When CH3CH2CH3* → CH3CH2CH2* + H* on the Si-terminated (10-11) surface of hexagonal MoSi2 is calculated with harmonic transition-state theory on optB88-vdW//rev-vdW-DF2 (remark: the same calculation in rev-vdW-DF2 missed its lab check on barriers), the log10 of the forward rate constant in s⁻¹ at 200 °C is -3.4, the log10 of the forward rate constant in s⁻¹ at 300 °C is -0.8, the log10 of the forward rate constant in s⁻¹ at 400 °C is 1.0, the log10 of the backward rate constant in site⁻¹ s⁻¹ at 300 °C and unit coverages is -1.9 and the log10 of the fraction of gas-phase collisions with the surface that lead to reaction at 300 °C is -12.5.

When the gas-phase dissociation InH(OiPr) → InH + OiPr is calculated with r2SCAN-D4//ωB97X-D3(BJ) (remark: not checked against measurements), the bond cleavage energy at 0 K is 1.98 eV.

When the reaction H* + H* → H2(g) (recombinative desorption) at neighbouring atoms of two dimers in one row (Si-H and Si-H) on H-covered Si(001)-2×1, with one Sn atom just under the site (2.36 nm² cell) is calculated with ωB97M-V//r2SCAN+rVV10 (remark: not checked against measurements), the reaction energy to the separated products is 2.73 eV, the pre-desorption reaction energy (to adsorbed products) is 2.68 eV and the E_des (product) is 0.05 eV.

We ran rev-vdW-DF2 on benzotriazole adsorbed on bare RuO2(110) (coverage 0.85 per nm², reacted: split into C6H4N3 (on Ru) and H (on O), 1 N-H bond opened) (remark: the same calculation in r2SCAN+rVV10 missed its lab check; other products may be lower) and found that its reactive adsorption energy from the gas (negative if exothermic) is -2.65 eV.

When Cr_Sc in bixbyite O3Sc2 (substitutional site 8a, coordination number 6 with O ligands, mean bond length at the site 2.12 Å) is calculated with DD-RSH-CAM, the d_min(Cr–O), q = -1 is 2.10 angstrom and the off-center distance of the Cr dopant, charge state -1 is 0.00 angstrom.

We ran r2SCAN+rVV10 on CoCp(CO)2 adsorbed on bare rutile SnO2(110) (coverage 0.78 × 10¹⁴ cm⁻², molecular state) and found that its q_ads (Bader, net) is 0.49 e and its adsorption-induced vacuum level shift is -0.99 eV.

When wurtzite GaN with 16.7% La on the cation sublattice ((0001) thin film under +3% biaxial strain, one quasirandom Ga40La8N48 supercell) is calculated with r2SCAN+rVV10, the average Bader charge per Ga atom is 1.61 e, the average Bader charge per La atom is 1.87 e and the average Bader charge per N atom is -1.65 e.

We ran r2SCAN+rVV10 on an Sc atom adsorbed on divacancy-defective free-standing graphene (TS for passing through the sheet) and found that its distance of the atom from the monolayer mid-plane is 0.00 angstrom, its q_Bader(Sc) is 1.82 e, its Sc magnetic moment (Hirshfeld) is 0.08 μ_B, its M_tot is 1 μ_B, its shortest Sc–C interatomic distance is 2.06 angstrom and its deformation energy of the sheet is 3.45 eV.

We ran optB88-vdW//rev-vdW-DF2 on the reaction Nb(N(CH3)2)* + H* → Nb* + HN(CH3)2* on Si-terminated NbSi2(10-12) (remark: this method puts whole depositions too far uphill; the surface itself rearranges) and found that its ΔE of reaction with adsorbates at infinite separation is 0.82 eV.

We ran rev-vdW-DF2 on Ir_6 on the (101) surface of α-cristobalite SiO2 bearing 4.9 Cl atoms per nm² (minimum-energy configuration found, non-reacted with the surface) (remark: the same calculation in r2SCAN+rVV10 missed its lab check; rests on an intact structure that is metastable against reacting with the surface) and found that its energy released per atom when isolated adatoms aggregate into the cluster (positive if exothermic) is 2.70 eV, its energy per atom relative to the bulk metal is 3.25 eV, its per-atom atomisation energy of the adsorbed cluster into gas-phase atoms, leaving the clean slab is 4.46 eV and its dissociation energy into adsorbed 3-atom and 3-atom clusters is 5.58 eV.

We ran ωB97X-D3(BJ) on gaseous PtBr⁻ (singlet, anion of: platinum monobromide) and found that its platinum–bromine distance is 2.334 angstrom.

We ran LAK + Landauer transport on the bcc-Mo(110)/hcp-Re(0001)/bcc-Mo(110) trilayer with 4 atomic layers of Re (bottom-to-top order, 14:15:14 commensurate interface supercell (surface cells per layer), max. strain 0.9%, layer-to-layer twist of close-packed rows 11°, then 11°) (remark: the same calculation in r2SCAN missed its lab check on sharp joins of pure metals; an idealized interface) and found that its specific resistance (resistance × area) is 1.41 fΩ m², its 1 − T̄ (T̄ = mean electron transmission probability) is 61.0 % and its specific Landauer conductance (per unit area) is 0.4327 ×10¹⁵ S/m².

When an O atom (bonded to 4 Hf at 2.11 to 2.27 Å; 3.3 Å into the amorphous HfO2 from the electrode's outer plane) in a stack of amorphous HfO2 between Ru(0001) electrodes is calculated with r2SCAN ΔSCF (remark: atoms' shifts narrowly missed their lab check; one small model of the interface; the stack has a lower, rebuilt form; the oxide's binding energies are probably too high), the E_B(O 1s) relative to E_F, calibrated to one measured peak is 530.44 eV.

We ran HSE06 on r2SCAN+rVV10 geometries on tetragonal (P42/nmc) HfO2 with Ca on 3.12% of the cation sites and compensating vacancies on 1.56% of the O sites (stress-free, one quasi-random Hf31CaO63 cell) (remark: not checked against measurements) and found that its highest occupied energy level vs. that of the polar Pca2_1 polymorph, aligned on the anions is -0.05 eV and its conduction band minimum relative to that of the polar Pca21 phase (aligned at the anions) is 0.62 eV.

We ran ωB97M-V//ωB97X-D3(BJ) on the gas-phase dissociative electron attachment e⁻ + HfCp2(OMe) → HfCp2 + OCH3⁻ (remark: not checked against measurements; a ground state's spin is unsure) and found that its thermochemical threshold at 0 K is 3.60 eV.

We ran HSE06-D3(BJ)//r2SCAN+rVV10 with a CCSD(T) cluster correction on the reaction SiH4(g) → SiH3* + H* (dissociative adsorption) at two bonded surface atoms (bare Si and bare Si) on otherwise H-terminated Si(110) (surface supercell of 1.25 nm²) (remark: r2SCAN+rVV10 missed its lab check on barriers) and found that its transition-state energy relative to the adsorbed state is 0.47 eV, its ΔE‡ measured from the infinitely separated reactants is 0.15 eV, its E_a,rev is 2.51 eV and its overall activation energy, largest rise from any state to a later one is 0.47 eV.

We ran RPBE//rev-vdW-DF2 on the reaction Ru(CH2)* → Ru* + CH2* on Ru(0001) and found that its forward barrier E_a,fwd, referenced to the adsorbed reactant is 0.31 eV.

When a Si dangling bond (backed by two N and one O) near the interface of Si2N2O on Si(001) (3.5 Å into the amorphous Si2N2O from interface 1, total charge 0, reaction: Si• + H2O → Si-OH + H) is calculated with RPBE (remark: one path at one site in one model; the released atom ends up bonded, not free; not checked against measurements), the E_TS − E_IS is 1.11 eV, the E_a,rev is 1.16 eV and the total-energy change from initial to final state is -0.05 eV.

When an extra Re atom in amorphous Ta4N5 (relaxed from the largest voids, mean over sites) is calculated with PBEsol on r2SCAN geometries (remark: the same calculation in r2SCAN missed its lab check; a learned potential made the glass; the glass settled further at some sites; other atoms move most in some hops; single hops understate the barrier to diffusion), the minimum single-hop barrier is 1.20 eV and the E_sol(TS) of the lowest-barrier hop, ref. bulk Re is 2.66 eV.

When a Zn atom (bonded to 4 O at 1.90 to 2.06 Å) in a-InGaZnO4 at a low density of 4.75 g/cm³ (pristine, quenched model 4) is calculated with r2SCAN with semicore states (remark: such values missed their lab check; a learned potential made the glass), the ⁶⁷Zn NMR quadrupolar coupling parameter C_Q is 36.5 MHz.

When PbSe2Ta in P-6m2, no. 187 (crystal structure from r2SCAN) is calculated with r2SCAN+SOC (remark: the lattice has imaginary phonons at 295 K in one or more functionals), the average Fermi velocity is 6.88 ×10⁵ m/s.

We ran hybrid DFT (HSE06) on P_Si–H_i in 4H-CSi in P63mc, no. 186 (4H host, h site of the Si sublattice, +1 charge state, spin-1/2, near-C3v symmetry) (remark: this charge is never the stable one) and found that its N↑ − N↓ summed over all C atoms is 0.34 electrons, its N↑ − N↓ summed over all H atoms is 0.04 electrons, its N↑ − N↓ summed over all P atoms is 0.41 electrons and its N↑ − N↓ summed over all Si atoms is 0.21 electrons.

We ran ωB97M-V//ωB97X-D3(BJ) on the gas-phase dissociative ionization e⁻ + Ge(tBu)Cl3 → GeCl3⁺ + tBu + 2 e⁻ (remark: not checked against measurements) and found that its thermochemical threshold at 0 K is 11.61 eV.

When beryllium-doped zinc blende Zn0.67Mg0.33O, 16.7 at.% on the cation sublattice (fully relaxed Zn24Mg16Be8O48 supercell, one special quasi-random structure) is calculated with r2SCAN+rVV10, the effective coordination number of O is 3.6 and the mean interatomic distance from O to its bonded neighbors is 1.885 angstrom.

When the reaction Si(CH3)(OC(CH3)(CHC(CH3)(O)))* → acac* + SiCH3* on Ir(111) (acac: acetylacetonate) is calculated with rev-vdW-DF2 (remark: not checked against measurements), the ΔE of reaction with adsorbates at infinite separation is 0.21 eV.

We ran ωB97M-V//PBE0-D3(BJ) on the gas-phase reaction Al(CH3CH(CH3)O)(C2H5)2 → Al(C2H5)2 + CH3CH(CH3)O (remark: not checked against measurements) and found that its enthalpy of reaction at 298 K is 495.7 kJ mol⁻¹.

When the (0001) surface of C in P63/mmc (graphitic structure, 20.0 Å slab, relaxed in the 1×1 cell, cut between atomic planes 3.33 Å apart) is calculated with r2SCAN+rVV10, the work function φ is 4.4 eV. Measurements on C (graphite (HOPG), P63/mmc) find a work function of 4.56 eV ((0001) face, UPS secondary electron cut-off).

When the gas-phase dissociation NbMe⁻ → Nb⁻ + CH3 is calculated with ωB97M-V//ωB97X-D3(BJ) (remark: not checked against measurements; a ground state's spin is unsure; an atom's spin-orbit lowering may be too small), the dissociation energy D_0 is 2.49 eV.

When a Zn atom (bonded to 4 O; 3.98 Å from the defect) at an O vacancy holding one H (charge -1; as H on metal; the missing O was bonded to 1 In and 2 Zn; nearest metals Zn at 1.9 Å, Zn at 1.9 Å, In at 2.5 Å, Zn at 3.0 Å and Ga at 3.1 Å) in amorphous In-Ga-Zn oxide (In:Ga:Zn = 1:1:4) is calculated with DFT (r2SCAN) (remark: not checked against measurements; a learned potential made the glass; metals trap two of the electrons, and in HSE06 such forms are almost never as stable as charge +1; includes a lasting rearrangement of the glass; without the cell's charged background, about 0.2 eV higher per unit of positive charge; with the core hole its sign may differ), the ΔE_B(Zn 1s, initial state) with respect to the pristine-film Zn average is 0.58 eV and the initial-state ΔBE(Zn 1s) vs. the same atom without the defect is -0.25 eV.

We ran B2GP-PLYP-D3(BJ)//ωB97X-D3(BJ) on gas-phase negative ion formation via e⁻ + TiCl2Br2 → TiClBr2 + Cl⁻ (remark: not checked against measurements) and found that its thermochemical threshold at 0 K is 0.58 eV.

When Au_B in hexagonal BN is calculated with DD-RSH-CAM (remark: spin-orbit coupling matters here, and is left out; less sure for a partly filled d or f shell), the (+/0) defect level above the top of the valence band is 1.23 eV, the (+/0) defect level below the bottom of the conduction band is 5.50 eV, the (0/-) defect level above the top of the valence band is 3.67 eV, the (0/-) defect level below the bottom of the conduction band is 3.06 eV, the (-/2-) defect level above the top of the valence band is 4.39 eV and the (-/2-) defect level below the bottom of the conduction band is 2.34 eV.

We ran ωB97M-V without VV10//ωB97X-D3(BJ) on gaseous TiCl3I (name: trichloroiodotitanium) (remark: not checked against measurements) and found that its mean static electronic polarisability is 17.2 Å³.